ordered Mg₀.₅Zn₀.₅O in P4/mmm, -1% [110] uniaxial strain
functional: evGW0@r2SCAN
computed E_gap: 4.13 eV
observed: Mg0.5Zn0.5O (alloy, P63mc): band gap = 4.5 eV (film)